First-principles data

crystal  space group  system  functional  remark  result  expt.
barium nickel tantalate  P-3m1, trigonal  at T = 300 K  r2SCAN+U  -  frequency below which heat is carried (50%) 70 cm-1; frequency below which heat is carried (90%) 307 cm-1  -
WZrO4  I41/amd, tetragonal  -  r2SCAN+U  -  volume 10.6 Å³ per atom  -
MnBiO4  I41/amd, tetragonal  -  r2SCAN+U  -  nearest neighbours (Mn–O) 1.70 Å; nearest neighbours (Bi–O) 2.39 Å  -
silver zinc tin sulfide  I-42m, tetragonal  -  DFT-r2SCAN  -  rms displacement at 298 K (S, c) 0.116 Å; rms displacement at 298 K (S, perpendicular to c) 0.125 Å  -
Rh3Mg2O8  C2/m, monoclinic  at T = 300 K  DFT-r2SCAN  -  lattice thermal conductivity 10 W/(m K); isotopically pure lattice thermal conductivity 10 W/(m K); lattice thermal conductivity in 100 nm grains 7.1 W/(m K); lattice thermal diffusivity 3.8 mm²/s; isochoric heat capacity 2.76 MJ/(m³ K); heat capacity weighted anharmonic linewidth percent of frequency 1.2  -
Al4CdAs4Se  R3m, rhombohedral  at T = 600 K  DFT-r2SCAN  -  lattice thermal conductivity (a) 9.3 W/(m K); lattice thermal conductivity (b) 9.3 W/(m K); lattice thermal conductivity (c) 2.5 W/(m K)  -
CdAg2P2S6  C2/c, monoclinic  -  r2SCAN+rVV10  -  mean phonon frequency (Ag) 76 cm-1; mean phonon frequency (Cd) 89 cm-1; mean phonon frequency (P) 397 cm-1; mean phonon frequency (S) 254 cm-1  -
PtCa3O6  R-3, rhombohedral  at T = 600 K  DFT-r2SCAN  -  frequency below which heat is carried in 100 nm grains (50%) 62 cm-1; frequency below which heat is carried in 100 nm grains (90%) 182 cm-1  -
magnesium hafnate  R3c, rhombohedral  -  DFT-r2SCAN  -  spontaneous polarisation 80.2 μC/cm²; switching barrier upper bound 96.0 meV/atom; polar well depth upper bound 96.0 meV/atom; ideal switching field upper bound 26.2 MV/cm; non-polar reference's energy above the crystal 96.0 meV/atom  -
silver indium telluride  I-42d, tetragonal  -  r2SCAN+rVV10  without LO-TO splitting  top optical phonon 168 cm⁻¹  highest zone-centre phonon = 168 cm⁻¹ (far-infrared reflectivity)
MgCr2S4  Fd-3m  at 600 K  DFT-r2SCAN  -  median free path (heat carriers) 60 nm; median speed (heat carriers) 3.4 km/s; median lifetime (heat carriers) 15 ps  -
BaAg2SnSe2S2  C2  -  r2SCAN+SOC  The undoped crystal's own electrons and holes change the coefficient by 10 μV/K or more up to 10¹⁸ per cm³ at 900 K, and the second set's often at heavier doping and lower temperature too. Those values hang on the gap, and on giving electrons and holes the same relaxation time. r2SCAN usually makes a gap too narrow. HSE06 gives these bands a gap of 1.10 eV  undoped Seebeck coefficient (best conducting, 300 K) -308 μV/K; undoped Seebeck coefficient (best conducting, 600 K) -169 μV/K; undoped Seebeck coefficient (best conducting, 900 K) -97 μV/K; undoped Seebeck coefficient (second, 300 K) 10 μV/K; undoped Seebeck coefficient (second, 600 K) 36 μV/K; undoped Seebeck coefficient (second, 900 K) 74 μV/K  -